Simulation summary

| Formula | Symmetry | System | experiment | Theory | Remark | Result |
|---|---|---|---|---|---|---|
| TiPd2O6 (titanium palladium oxide) | #162 | - | - | DFT (r2SCAN) | - | atomic volume 10 Å³/atom |
| ordered RbTe0.75Se0.25 | #6 | on the lattice of Cs4Te3Se | - | hybrid DFT (HSE06) | - | calculated lowest direct band-gap energy E_dir 1.697 eV; median energy of optical transitions 5.674 eV |
| MgCu2SiSSe3 | Cm | -1.6% biaxial strain in the (001) plane | - | MS2 | - | calculated bandgap energy 1.4 eV |
| Mg2PbHg4S7 (magnesium lead mercury sulfide) | #160 | - | - | DFT (PBEsol) | - | ΔEf -0.5 eV atom⁻¹ |
| RhBO3 | #167 | - | - | TM | - | atomic volume 9 Å³/atom |
| Cd2GeTe4 | #121 | - | - | MACE-MPA-0 (machine-learned potential) | - | bulk modulus 19 GPa |
| FePdP (iron palladium phosphide) | #129 | - | - | r2SCAN+SOC | - | net magnetic moment μ 0.3 Bohr magnetons per atom |
| BeHg2SSe2 | #44 | - | - | PET-OMAD-S (machine-learned potential) | - | ΔEf -0.4 eV atom⁻¹ |
| Ca2CrNbO6 (calcium chromium niobium oxide) | #12 | - | - | DFT (r2SCAN) | - | atomic volume 12 Å³/atom |
| Pb5Si10C | P3m1 | - | - | vdW-DF2 | doubtful: it includes the strain energy of another functional's geometry | ΔEf 0.5 eV atom⁻¹ |
| intermetallic UPtSn | #189 | - | - | optB86b-vdW | - | net magnetic moment μ 0.9 Bohr magnetons per atom |
| intermetallic Fe5CoNi | #8 | -4.5% biaxial strain in the (100) plane | - | GAM | - | net magnetic moment μ 2.4 Bohr magnetons per atom |
| SrRhO3 (strontium rhodium oxide) | #74 | - | - | DFT (r2SCAN) | - | electronic DOS in a window of about ±0.2 eV centered on the Fermi energy 0.432 states/eV per atom; spin polarisation near the Fermi level -94.29 %; maximum spin magnetic moment on a single atom 0.593 μ_B |
| Cd4SnSe5 (cadmium tin selenide) | #139 | - | - | DFT (PBEsol) | - | ΔEf -0.5 eV atom⁻¹ |
| ordered SnS1.5Te0.5 | #156 | +1.5% uniaxial strain along [1-100] | - | rev-vdW-DF2 | - | electronic DOS in a window of about ±0.2 eV centered on the Fermi energy 0.257 states/eV per atom; strain energy 1.072 meV/atom; σ_uniaxial (tensile > 0) 0.900 GPa |
| SnC2N2Se2 | #2 | on the lattice of SnC2N2S2 | - | rev-vdW-DF2 | doubtful | hole conductivity effective mass (directional harmonic mean) 0.578 m₀ |
| ZrTi3Co2Ni2Ge4 | #6 | at 6 GPa | - | r2SCAN+rVV10 | - | electronic DOS in a window of about ±0.4 eV centered on the Fermi energy 0.664 states/eV per atom |
| UAsS | #139 | - | UAsS (P4/nmm): volume 20.41 Å³/atom (diffraction) | DFT (PBEsol) | - | atomic volume 19 Å³/atom |
| intermetallic PtCo5Al6 | #65 | - | - | PBEsol+SOC | - | electronic DOS in a window of about ±0.4 eV centered on the Fermi energy 0.510 states/eV per atom; maximum spin magnetic moment on a single atom 0.321 μ_B; highest atom-resolved orbital moment mL in absolute value 0.012 μ_B |
| AgAlPbSe4 | I-4 | - | - | hybrid DFT (HSE06) | - | calculated lowest direct band-gap energy E_dir 1.337 eV; hole conductivity effective mass (directional harmonic mean) 0.331 m₀ |
| Nb3Ru5Ir4 | Pmmm | - | - | MS1 | - | atomic volume 14 Å³/atom |
| B2 CoGa | - | -1.5% biaxial strain in the (111) plane | - | hybrid DFT (HSE06) | - | electronic DOS in a window of about ±0.2 eV centered on the Fermi energy 0.263 states/eV per atom; ⟨vF⟩ 3.855 10⁵ m/s; strain energy 6.131 meV/atom; ⟨σ∥⟩ (tension positive) -6.002 GPa |
| EuAg2Si2 (europium silver silicide) | #139 | +1.6% biaxial strain in the (110) plane | - | MS-PBEl | - | net magnetic moment μ 1.4 Bohr magnetons per atom |
| ScTaAu8 | P4/m | - | - | DFT (r2SCAN) | - | ΔEf -0.3 eV atom⁻¹ |